First-principles data

With HSE06, we obtain for tetragonal tin titanium oxide Sn₂TiO₄ (P4₂/mbc, No. 135) a volume of 15 Å^3/atom. As measured, Pt (Fm-3m) has a volume of 15.09 Å³/atom (diffraction). With AM05, we obtain for body-centered cubic Pt a volume of 15 Å^3/atom. With r2SCAN, we obtain for Co13Sn3 (Pm-3m) an E_f of 0.1 eV atom⁻¹. With rev-vdW-DF2, we obtain for orthorhombic Pb₂CSn (Ama2, No. 40) ((001) in-plane biaxial strain of +1.5%) a density of states N(E) averaged over approximately EF ± 0.2 eV of 0.338 states/eV per atom. Calculations on orthorhombic barium lanthanum silver sulfide BaLaAgS₃ (Cmcm, No. 63) with r2SCAN yield a CBM effective mass of 0.81 mₑ. When unstrained CdO (Fm-3m) is measured, the volume is 12.94 Å³/atom (diffraction). Calculations on cubic cadmium oxide CdO (Fm3̄m, No. 225) ((001) in-plane biaxial strain of +0.8%) with SevenNet-l3i5 (machine-learned potential) yield a volume of 14 Å^3/atom. With r²SCAN+rVV10, we obtain for monoclinic MnGeSe₄ (C2/m, No. 12) (ferromagnetic (010) planes stacked antiferromagnetically) a volume of 22 Å^3/atom. Calculations on Os4Si3Ge3 (C222) with HSEsol yield a calculated band gap of 1.4 eV. Calculations on ScCrFe2C (P4/mmm) with PET-OMat-S (machine-learned potential) yield an elastic stiffness constant C44 of 74.86 GPa, a Poisson's ratio (Voigt–Reuss–Hill average) of 0.256, a vL (polycrystal) of 6.589 km/s, a vt (polycrystal) of 3.774 km/s and a Debye temperature from elastic wave velocities of 549.5 K. With r2SCAN, we obtain for orthorhombic hafnium titanium carbide HfTi₂C₄ (Immm, No. 71) an E_f of -0.2 eV atom⁻¹. With r²SCAN-L, we obtain for MgScPdNi (F-43m) a density of states N(E) averaged over approximately EF ± 0.2 eV of 0.650 states/eV per atom and a mean Fermi velocity ⟨vF⟩ of 5.363 10⁵ m/s. With LDA, we obtain for rhombohedral tungsten manganese selenide W₃MnSe₈ (R3̄m, No. 166) a calculated band gap of 0.0 eV. With HSE06, we obtain for hexagonal tantalum tin selenide TaSnSe₂ (P6₃/mmc, No. 194) an elastic stiffness constant C33 of 166.5 GPa, an elastic stiffness constant C44 of 9.21 GPa and a Poisson's ratio (Voigt–Reuss–Hill average) of 0.316. With PBEsol, we obtain for tetragonal Sc₄CSb₂ (I4/mmm, No. 139) an E_f of -0.9 eV atom⁻¹. Calculations on tetragonal calcium tin nitride CaSnN₂ (P4/nmm, No. 129) (in the CaZrN₂ lattice) with HSE06+BSE yield an optical transition energy (median) of 5.333 eV. With PBEsol, we obtain for orthorhombic Ta₆W₅Al intermetallic (Immm, No. 71) a B0 of 245 GPa. Experiment gives CsCdN3O6 (R3) a volume of 14.77 Å³/atom (diffraction). With r2SCAN, we obtain for rhombohedral CsCdN₃O₆ (R3, No. 146) a volume of 15 Å^3/atom. Calculations on hexagonal U₂Ni₃Al intermetallic (P6₃/mmc, No. 194) (+0.8% uniaxial deformation along [112̄0]) with r2SCAN (remark: doubtful) yield an E_strained − E_unstrained of 0.468 meV per atom and a stress along the uniaxial loading direction (positive for tension) of 1.158 GPa. Calculations on thoreaulite (Ta₂SnO₆) ((010) in-plane biaxial strain of -4.5%) with HSE06 yield a calculated band gap of 2.8 eV. With BLYP, we obtain for monoclinic ZrTi₂V₆ intermetallic (C2/m, No. 12) a density of states N(E) averaged over approximately EF ± 0.2 eV of 1.583 states/eV per atom. With PET-OMat-S (machine-learned potential), we obtain for cubic magnesium scandium oxide Mg₂Sc₆O (Fm3̄m, No. 225) ((110) in-plane biaxial strain of -4.5%) a volume of 20 Å^3/atom. With r2SCAN, we obtain for monoclinic Ca₄H₆BrCl (C2/m, No. 12) a hole effective mass (harmonic mean over directions) of 0.270 mₑ. With PBEsol, we obtain for hexagonal Mo₃Co₂Ni intermetallic (P6̄m2, No. 187) an E_f of 0.2 eV atom⁻¹. Calculations on cubic Ir₂ZnAl intermetallic (Pm3̄m, No. 221) with rVV10 (remark: doubtful: it includes the strain energy of another functional's geometry) yield an E_f of -0.6 eV atom⁻¹.